Calculated properties

When NiAs-type PtSn (-0.8% equibiaxial strain in (11-20)) is calculated with DFT-PBEsol (remark: without LO-TO splitting), the top optical phonon is 199 cm⁻¹. We ran hybrid DFT (HSE06) on monoclinic ordered LiAlSe0.5S1.5 (#5) and found that its mean distance from the Li site to its 4 nearest neighbours is 2.470 Å. When cubic Co4MoTa (#216) is calculated with DFT-PBEsol, the Drude plasma energy (mean over directions) is 3.232 eV, the resistivity times mean free path, ρλ (mean over directions) is 9.134 10⁻¹⁶ Ω m², the Poisson's ratio (Hill average) is 0.308, the longitudinal speed of sound in a polycrystal is 6.182 km/s, the transverse speed of sound in a polycrystal is 3.258 km/s and the elastic Debye temperature is 475.0 K. We ran MACE-MPA-0 (machine-learned potential) on Pb4Sn2SeTe5 (P3m1) and found that its energy of formation is -0.41 eV per atom. We ran hybrid DFT (HSE06) on monoclinic Cd2MgSSeTe (#8) (+3% equibiaxial strain in (001), other strain components zero) (remark: without LO-TO splitting) and found that its top optical phonon is 293 cm⁻¹. In experiments on TiO2 (C2/m), the highest zone-centre phonon is 857 cm⁻¹ (nanostructure, Raman spectroscopy). We ran DFT-PBEsol on titanium dioxide(B) (+0.75% shear, axes [001] and [010]) (remark: without LO-TO splitting) and found that its top optical phonon is 836 cm⁻¹. We ran SevenNet-0 (machine-learned potential) on Cs4HFBr2 (P2/m) and found that its volume is 41.2 Å³ per atom. When tetragonal HfO8SiZr2 (#121) (pressure: 15 GPa) is calculated with DFT-PBEsol, the computed band gap is 4.15 eV. We ran hybrid DFT (HSE06) on rhombohedral Be2CdSe5Zn2 (#160) and found that its computed smallest direct gap is 2.425 eV and its hole mass (harmonic mean over directions) is 0.500 m_e. We ran DFT (r2SCAN) on orthorhombic KNa2S2SbSe2 (#42) and found that its static permittivity is 9.0. We ran MS0 on tetragonal BiTi2 (#139) (+3% equibiaxial strain in (100)) and found that its computed band gap is 0.00 eV. When hexagonal B2Ba3O12Ti3 (#189) (+0.8% equibiaxial strain in (0001)) is calculated with hybrid DFT (HSE06), the computed band gap is 3.76 eV.